DFT results

Compound & Space group & measured & Functional & Remark & Electron effective mass [m_e] \\
\hline
AsSbSiZn & I2_12_12_1, No. 24 & - & GGA-PBEsol & - & 0.05 \\
O5SSr2 & C2, No. 5 & - & r²SCAN & - & 1.37 \\
BaBr2H & P2/m, No. 10 & - & GGA-PBEsol & doubtful & 0.52 \\
ZnTe (zinc telluride) & R-3m, No. 166 & ZnTe (F-43m): electron mass 0.13 m_e & r2SCAN+D3(BJ) & doubtful & 0.17 \\